| compound | space group | method | theoretical E_gap [eV] | measured |
|---|---|---|---|---|
| B₁₆GeNi₈O₄₈Sn₇ | R-3, No. 148 | r2SCAN+U | 4.19 | - |
| Bi₂LaPb₂ | R-3m, No. 166 | r²SCAN | 0.00 | - |
| γ-GeSe₄Sr₂ | - | HSE | 2.70 | band gap = 2.0 eV (optical) |
| In2Te5(I) | Cc | QSGW | 1.52 | - |
| La₁₀Sb₃Te₃ | P-62m, No. 189 | r2SCAN+rVV10 | 0.00 | - |
| Ag₂KS₄Sb | I-42m, No. 121 | an optimally tuned hybrid with spin-orbit coupling | 2.20 | - |
| CdInPSe | R3m, No. 160 | HSE | 1.31 | - |
| Li₃O₁₉Ta₇ | P6₃/m, No. 176 | HSE | 4.44 | - |
| Cu₂HgS₃SeSn | Cm, No. 8 | HSE | 0.62 | - |
| Ga₂GeN₄Zn | Pmn2₁, No. 31 | DD-r2SCANH with spin-orbit coupling | 3.69 | Ga2GeN4Zn (alloy, P63mc): band gap = 3.02 eV |
| GeO₄Si | P3₁21, No. 152 | DD-r2SCANH with spin-orbit coupling | 8.89 | - |
| CuP₈S₃₂Sn₈Tl₇ | P1, No. 1 | HSEsol | 2.10 | - |
| AgInTe2 | I-42d | HSE | 0.95 | band gap = 1.0 eV (approximate) |
| Ca₂GaGeN | P2₁/m, No. 11 | HSE | 0.41 | - |
| In₁₁O₄₈TiW₁₂ | Cmmm, No. 65 | HSE | 1.43 | - |
| AlAsSeZn | Pmm2, No. 25 | G0W0 with spin-orbit coupling | 2.27 | - |